DFT results

With DFT (LDA), we obtain for Fe2 Mg1 Nb1 (Fm-3m) a cell volume per atom of 12.9 Å³ per atom.

Calculations on Mg1 O3 Zn2 (P3m1) with DFT (r2SCAN) yield a cell volume per atom of 11.8 Å³ per atom.

Experiment gives unstrained Mo1 P1 (P-6m2) a volume of 14.35 Å³/atom (diffraction). Calculations on Mo1 P1 (P-6m2) (-1% biaxial strain in the (11-20) plane) with PET-MAD-S 1.6 (machine-learned potential) yield a cell volume per atom of 14.2 Å³ per atom.

With DFT (r2SCAN), we obtain for Au1 Ni2 Te6 (P-31m) a cell volume per atom of 24.3 Å³ per atom.

With DFT-PBEsol, we obtain for Al2 In1 Pt1 Sb2 Sr3 (Amm2) a cell volume per atom of 25.8 Å³ per atom.

Calculations on Al6 O1 (R-3m) with B3PW91 yield a cell volume per atom of 21.5 Å³ per atom.

With r2SCAN+D3(BJ), we obtain for Br6 Pd1 S2 (P-1) a cell volume per atom of 28.7 Å³ per atom.

Measurements on Gd2 O1 S2 (P21/c) find a volume of 19.89 Å³/atom (293 K, diffraction). With PBE+U, we obtain for Gd2 O1 S2 (P21/c) a cell volume per atom of 20.3 Å³ per atom.

With DFT-PBEsol, we obtain for BaCaHgP2 (P1) (P1 order with 64% unlike pairs) a cell volume per atom of 26.2 Å³ per atom.

Calculations on Cu2 Si4 V1 Zr1 (P4mm) with hybrid DFT (HSE06) yield a cell volume per atom of 13.9 Å³ per atom.

Calculations on Al8P5As3 (Amm2) (Amm2 order with 54% unlike pairs) with MACE-MPA-0 (machine-learned potential) yield a cell volume per atom of 21.6 Å³ per atom.

Experiment gives C28H30O2S2 (P-1) at ambient pressure a volume of 9.95 Å³/atom (293 K, diffraction). With rVV10, we obtain for C28H30O2S2 (P-1) (at 4 GPa) (remark: doubtful: the cell isn't fully relaxed) a cell volume per atom of 7.8 Å³ per atom.